First-principles data

Calculations on Nb3CrC4 (space group Pm-3m, #221) (+1% (001) biaxial strain) with AM05 yield a net spin moment of 0.26 μB per atom. Calculations on In3GaP3Sb (space group R3m) (on the lattice of In3GaAs3Sb) with MACE-MPA-0 (machine-learned potential) yield a softest optical mode frequency at q = 0 (negative if unstable) of 41.18 cm-1. With hybrid DFT (HSE06), we obtain for ordered Ga0.75Al0.25N (space group R3m, #160) (under uniaxial strain of +1.6% in the [11-20] direction) a V/N of 11.2 Å3/atom. Calculations on NaLi3HfS4 (space group P-43m, #215) with r2SCAN+D3(BJ) yield a static dielectric constant ε_0 of 5.6. With rev-vdW-DF2, we obtain for Hf2TaWSi2 (space group P-4m2, #115) a V/N of 17.2 Å3/atom. Calculations on Li2CaMgBr4Cl2 (space group P1, #1) (under uniaxial strain of -1% in the [010] direction) with M11 yield a computed smallest valence-to-conduction band gap at the same k-point of 10.71 eV. With DFT (r2SCAN), we obtain for CsZn2BO3Cl2 (space group R32, #155) (-0.5% (0001) biaxial strain) a softest optical mode frequency at q = 0 (negative if unstable) of 33.93 cm-1. Calculations on cubic CeO2 (under uniaxial strain of +0.8% in the [110] direction) with EV93 yield a computed smallest valence-to-conduction band gap at the same k-point of 2.003 eV. In experiments on unstrained CeO2 (fluorite, Fm-3m), the smallest direct gap is 3.37 eV (powder, diffuse reflectance). With DFT (r2SCAN), we obtain for TiNi3Al2 (space group P4/mmm, #123) a density of states N(E) averaged over approximately E_F ± 0.2 eV of 0.742 states/eV per atom. With DFT-PBEsol, we obtain for Sc2Ru3Al (space group Cmmm, #65) an intrinsic resistivity at 300 K of 14.9 μΩ-cm. With MACE-MPA-0 (machine-learned potential), we obtain for Ca4BiTe2Br (space group I4/mmm, #139) (P = 1.5 GPa) (remark: without LO-TO splitting) a highest phonon wavenumber at q = 0 (without LO–TO splitting) of 182 cm-1. Calculations on BiAsTe2S (space group P2/m) (on the lattice of BiSbTe2S) with r2SCAN+D3(BJ) (remark: without LO-TO splitting) yield a highest phonon wavenumber at q = 0 (without LO–TO splitting) of 235 cm-1. Calculations on Pd2Ni2GeSi (space group P4mm, #99) with r2SCAN-L yield an enthalpy of formation of -0.49 eV/atom. With SevenNet-l3i5 (machine-learned potential), we obtain for TiNiPt3 (space group Cm, #8) an enthalpy of formation of -0.67 eV/atom. Calculations on HfZrMoCo (space group P4mm) with MACE-MPA-0 (machine-learned potential) yield a V/N of 17.3 Å3/atom. Calculations on GeBi2Te4 (space group R-3m, #166) (under uniaxial strain of -3.6% in the [1-100] direction) with vdW-DF-cx yield a computed smallest valence-to-conduction band gap at the same k-point of 0.619 eV. When unstrained GeBi2Te4 (R-3m) is measured, the band gap is 0.18 eV. With DFT (r2SCAN), we obtain for V2TaNbC4 (space group P2/m) a V/N of 10.1 Å3/atom. With DFT (LDA), we obtain for r-BN (under uniaxial strain of +1% in the [11-20] direction) a ΔE vs. the undeformed cell of 2.264 meV per atom and a σ (uniaxial, tension positive) of 8.509 GPa. Calculations on LuCu4In (space group F-43m, #216) with BEEF-vdW (remark: without LO-TO splitting) yield a highest phonon wavenumber at q = 0 (without LO–TO splitting) of 260 cm-1. Calculations on BaCaPdCd (space group R3m, #160) with hybrid DFT (HSE06) yield a density of states N(E) averaged over approximately E_F ± 0.2 eV of 0.574 states/eV per atom, a ⟨v_F⟩ of 4.726 10⁵ m/s, an elastic stiffness c11 of 36.48 GPa, an elastic stiffness c12 of 37.08 GPa, an elastic stiffness c13 of 14.28 GPa and an elastic stiffness c33 of 26.10 GPa. Calculations on Be4SO7 (space group F-43m, #216) with DFT (r2SCAN) yield a D_calc of 3.175 g/cm^3, a mean nearest-neighbour (NN) spacing of 1.594 Å, a lattice parameter a of 7.222 Å and an average nearest-neighbor distance at the 6-coordinate S site of 1.699 Å. Calculations on Y2WN4 (space group Fddd, #70) with r2SCAN+D3(BJ) yield an enthalpy of formation of -1.49 eV/atom. Calculations on Pd3RhCo6 (space group Amm2, #38) with DFT (r2SCAN) (remark: doubtful: it includes the strain energy of another functional's geometry) yield an enthalpy of formation of 0.02 eV/atom. With DFT-PBEsol, we obtain for AgPt2Zn (space group I-4m2, #119) a density of states N(E) averaged over approximately E_F ± 0.2 eV of 0.558 states/eV per atom, a ⟨v_F⟩ of 4.559 10⁵ m/s, an isotropic shear modulus μ (Hill approximation) of 45.38 GPa, a Young's modulus (Voigt–Reuss–Hill average) of 126.3 GPa, an elastic stiffness c11 of 222.9 GPa and an elastic stiffness c12 of 173.9 GPa. With SevenNet-0 (machine-learned potential), we obtain for TaAlC2 (space group P4/mmm, #123) a bulk modulus K of 221 GPa. With DFT-PBEsol, we obtain for Ga3AlN3As (space group Pm, #6) (in the In3AlN3As lattice) a mean nearest-neighbour (NN) spacing of 2.027 Å and a mean first-shell distance at the Ga site of 2.006 Å. With PBEsol+SOC, we obtain for cubic Laves phase NdIr2 a density of states N(E) averaged over approximately E_F ± 0.4 eV of 2.397 states/eV per atom, a maximum site-projected spin moment of 2.915 Bohr magnetons and a highest atom-resolved orbital moment m_L in absolute value of 2.052 Bohr magnetons. With TASK, we obtain for Cd3HgS2Se2 (space group R3m, #160) a computed smallest valence-to-conduction band gap at the same k-point of 1.214 eV. With RPA@r2SCAN, we obtain for AuPdSb (space group F-43m) an enthalpy of formation of 0.00 eV/atom. With SevenNet-l3i5 (machine-learned potential), we obtain for AgAcPb2Se4 (space group I4/mmm, #139) an enthalpy of formation of -0.89 eV/atom. With hybrid DFT (HSE06), we obtain for Ti6PtTe2 (space group P-62m) a density of states N(E) averaged over approximately E_F ± 0.2 eV of 0.405 states/eV per atom. With HSE06+D3(BJ), we obtain for La2SeO5 (space group Aem2) (remark: without LO-TO splitting) a highest phonon wavenumber at q = 0 (without LO–TO splitting) of 859 cm-1.